First-principles data

AgGaO2 (Pna21), -0.5% biaxial strain in the (100) plane by HSE06 => calculated energy gap 1.84 eV [expt.: unstrained AgGaO2 (Pna21): band gap 2.19 eV (powder)]
Ga₄Al₃P₂As₅ (Imm2, orthorhombic), at a pressure of 2 GPa by HSE06 => calculated energy gap 2.05 eV
C₂H₆Zn (P2₁/c, monoclinic), at a pressure of 1 GPa by LDA => calculated energy gap 4.31 eV
Sn₂Pb₃Si₃ (Amm2, orthorhombic), biaxially strained by -1.5% in the (001) plane by r2SCAN => calculated energy gap 0.00 eV